C₂N₂Te in Cmce, #64 | GGA-PBEsol | hole effective mass m_h* harmonically averaged over directions: 1.178 m_e
HfAgSi₂ in P4/nmm, #129 | HSE | elastic tensor component C33: 178.8 GPa | elastic tensor component C44: 82.12 GPa | ν (Hill average): 0.254 | v_L (polycrystal): 5.201 km s⁻¹ | isotropic aggregate V_S: 2.986 km s⁻¹ | Debye characteristic temperature from elastic data: 386.5 K
C₃H₆N₈ in P1̄, #2, pressure: 2 GPa | r2SCAN+D3(BJ)-ATM (remark: doubtful) | average electron effective mass: 4.29 m_e
RbLiMoO4 in P31c, +1% biaxial strain in the (0001) plane | HSE | computed band-gap energy: 6.20 eV
Pt₂PdFe₉ in P4/mmm, #123, -1.5% strain along [001], no Poisson relaxation | GGA-PBEsol | net magnetic moment μ: 2.05 Bohr magnetons per atom
WPdNi₂Ge₂ in P4mm, #99, +2.25% shear, axes [110] and [001] | optPBE-vdW | DOS within ~0.2 eV of E_F: 0.766 states/eV per atom
CoAuCu₄ in Pmmm, #47 | PBEsol+DMFT | largest paramagnetic-state d-shell local moment at long times: 1.280 μ_B | max. d-shell μ_inst: 1.702 μ_B | effective mass enhancement: 3.578
PdAuAl₂ in P3̄m1, #164, fixed PdAuIn₂ cell | GGA-PBEsol | bulk elastic modulus: 40 GPa
Cr₃MnSe₈ in R3̄m, #166, biaxial ε_∥ = -4.5%, (0001) plane | LDA | DOS within ~0.4 eV of E_F: 0.723 states/eV per atom | degree of spin polarisation around E_F: 45.76 % | largest local spin magnetic moment μ_spin: 2.552 μ_B
MgIn2GeN4 in I-42m | BLYP | computed lowest direct band-gap energy E_dir: 0.616 eV
In₂AlPAs₂ in P3m1, #156, pressure: 6 GPa | GGA-PBEsol | hole effective mass m_h* harmonically averaged over directions: 0.158 m_e
Ta5VCo10 in Immm, -1.5% biaxial strain in the (001) plane | GGA-PBEsol | unit cell dimension a: 6.626 Å | cell parameter along the b axis: 7.571 Å | c lattice constant: 7.823 Å | mass per unit volume: 13.07 g/cc | mean nearest-neighbour distance: 2.438 Å | shortest center-to-vertex distance in the V coordination polyhedron: 2.323 Å
Ti₃MoSi₂ in P3̄m1, #164 | RPA@r2SCAN | formation enthalpy: -0.52 eV atom⁻¹
VCrCl₄I₂ in C2/m, #12 | r2SCAN+rVV10 (remark: not the ground state) | unit cell dimension a: 6.857 Å | cell parameter along the b axis: 10.90 Å | c lattice constant: 6.071 Å | mass per unit volume: 3.649 g/cc | mean nearest-neighbour distance: 2.447 Å | cell angle beta (conventional cell): 90.97 degrees
Be2Zn3Te5 in R3m | GGA-PBEsol | hole effective mass m_h* harmonically averaged over directions: 0.255 m_e
WNi₄Al₃ in I4/mmm, #139, ε_[001] = +1%, uniaxial | r²SCAN | DOS within ~0.2 eV of E_F: 0.519 states/eV per atom | energy relative to the unstrained structure: 0.558 meV/atom | applied uniaxial stress (σ > 0 for tension): 1.282 GPa
NpNi₂Si₂ in I4/mmm, #139, ε_biax = +2.25% in the (110) plane, all other strains zero | GGA-PBEsol (remark: doubtful) | shortest center-to-vertex distance in the Si coordination polyhedron: 2.313 Å
Cs₂HAuI₆ in I4/mmm, #139 | GGA-PBEsol (remark: doubtful) | hole effective mass m_h* harmonically averaged over directions: 0.976 m_e
lead zinc tungstate in Fm3̄m, #225 | HSE06@PBE | computed band-gap energy: 3.85 eV
tetragonal CaTiO3 in I4/mcm, -0.75% uniaxial strain along [001] | r²SCAN | volume: 11.2 Å³/atom [experiment: unstrained CaTiO3 (I4/mcm): volume 11.76 Å³/atom (298 K, diffraction)]
Pd₂AlSn in P2₁/c, #14, ε_[001] = -2.4%, uniaxial | GGA-PBEsol | DOS within ~0.4 eV of E_F: 0.273 states/eV per atom | applied uniaxial stress (σ > 0 for tension): -2.406 GPa
InGa3S4 in R3m | r2SCAN+D3(BJ) | volume: 22.7 Å³/atom
Al₅Ga₃P₄As₄ in P1, #1, ε_[100] = -1.5%, uniaxial | HSE | volume: 17.3 Å³/atom
M-type LuTaO4 in C2/c, -1% biaxial strain in the (001) plane | r²SCAN | computed band-gap energy: 4.48 eV